[DFT (r2SCAN)] MoCoPt2 (space group Pmm2), spins up-up-down-down (remark: doubtful): energy relative to the parallel start = 14.96 meV per Co atom
[HSE06+BSE] BiSeBr (space group P2_1/m): median energy of the optical transitions = 3.810 eV
[optB88-vdW] BiSb3S3Te3 (space group Pm): calculated band gap = 0.17 eV
[hybrid DFT (HSE06)] Mg-Ir-Li compound MgIrLi2 (space group P4/mmm) (remark: doubtful): density of states within about 0.2 eV of the Fermi level = 0.249 states/eV per atom, mean Fermi velocity = 9.806 10⁵ m/s
[evGW0@r²SCAN] 2H-YCuO2 (space group P63/mmc), +1.2% biaxial strain in the (10-10) plane: calculated smallest direct gap = 3.990 eV
[r²SCAN+rVV10] ScGeSbSe4 (space group R3m): volume = 25.1 Å³/atom
[DFT (r2SCAN)] In3P2As (space group Immm): lattice constant a = 3.914 Å, lattice constant b = 5.573 Å, lattice constant c = 11.83 Å, density = 6.195 g/cm³, mean distance to the nearest neighbour = 2.741 Å
[hybrid DFT (HSE06)] Zn3STe2 (space group P1): formation energy = -0.50 eV/atom
[SCAN] Nb-Ni-Al compound NbNi2Al3 (space group P4/mmm): formation energy = -0.66 eV/atom
[PET-OMAD-S (machine-learned potential)] In2Ga3As4Sb (space group I-4m2), +2% uniaxial deformation along [100]: energy relative to the unstrained cell = 2.234 meV/atom, uniaxial stress, positive in tension = 1.356 GPa
[r²SCAN-L] Mg-Zr-Au compound Mg2ZrAu (space group I4/mmm): calculated band gap = 0.00 eV
[DFT-PBEsol] niobium molybdenum arsenide (Nb3MoAs6) (space group Cm), external pressure of 9 GPa: density of states within about 0.2 eV of the Fermi level = 0.312 states/eV per atom
[MACE-MPA-0 (machine-learned potential)] Zr4AuAsO2 (space group P-6m2) (remark: without LO-TO splitting): highest zone-center phonon = 340 cm-1
[HSEsol] In2AlP2As (space group P3m1): calculated smallest direct gap = 1.285 eV, median energy of the optical transitions = 4.771 eV
[rVV10] C12H12Cl4N2Ni (space group P-1): electron effective mass = 0.99 m_e
[DFT (r2SCAN)] wurtzite HgTe (space group P63mc) (remark: without LO-TO splitting): highest zone-center phonon = 134 cm-1 [experiment: HgTe (zinc blende, F-43m): highest zone-centre phonon = 116 cm⁻¹ (film, 1.5 K, resonant Raman scattering)]
[PET-OMat-S+D3(BJ) (machine-learned potential)] Ag2HfSO6 (space group Fm-3m): bulk modulus = 204 GPa
[rMS-RPBEl] hafnium titanium germanide (HfTiGe) (space group P4/nmm), ε_biax = +1% in the (110) plane: density of states within about 0.2 eV of the Fermi level = 0.782 states/eV per atom
[r²SCAN-L] potassium indium molybdenum oxide (KInMo2O8) (space group P-3m1) (remark: doubtful): electron effective mass = 3.29 m_e
[GAM] CH6BF4N3 (space group R3m), external pressure of 6 GPa: electron effective mass = 2.08 m_e
[mBJ] strontium aluminum titanium oxide (SrAl2TiO6) (space group R32): calculated smallest direct gap = 2.330 eV
[DFT (r2SCAN)] Ba2Pt3CuSn4 (space group P-4m2), +4.5% uniaxial strain along [001], other dimensions held (remark: doubtful): energy relative to the unstrained cell = 17.15 meV/atom
[DFT (r2SCAN)] Mn2Co4AlSn (space group R-3m): density of states within about 0.2 eV of the Fermi level = 0.533 states/eV per atom, spin polarisation near the Fermi level = 20.10 %, shear modulus (Hill average) = 102.8 GPa, Young's modulus (Hill average) = 258.6 GPa, elastic constant C11 = 343.1 GPa, elastic constant C12 = 108.7 GPa
[GAM] potassium lithium hafnium sulfide (K2Li2HfS4) (space group C2/m), [010], [001] shear strain component = +1.12% (remark: doubtful): hole mass (harmonic mean over directions) = 0.838 m_e
[hybrid DFT (HSE06)] In2Al4As5Bi (space group P3m1), ε_biax = -0.75% in the (0001) plane: calculated band gap = 0.48 eV
[DFT (r2SCAN)] La-Fe-Ir-Sn compound La2FeIr4Sn3 (space group P-4m2): formation energy = -0.57 eV/atom
[hybrid DFT (HSE06)] scandium hafnium arsenide (Sc5Hf3As8) (space group R-3m): volume = 20.0 Å³/atom
[WC] Cs2CrClBr5 (space group I4mm), no spin: density of states within about 0.4 eV of the Fermi level = 0.906 states/eV per atom
[PET-OMat-S (machine-learned potential)] zinc lead telluride (Zn4PbTe5) (space group R-3m): lowest optical phonon at the zone centre (negative if imaginary) = -58.94 cm⁻¹
[DFT (r2SCAN)] hafnium nickel germanide (HfNi6Ge6) (space group P6/mmm): volume = 13.2 Å³/atom
[PET-OMAD-S (machine-learned potential)] Ge6SSe4Te (space group Cm), external pressure of 3 GPa: volume = 21.1 Å³/atom
[vdW-DF] Zr3S2Se2Te2 (space group P3m1): calculated band gap = 0.00 eV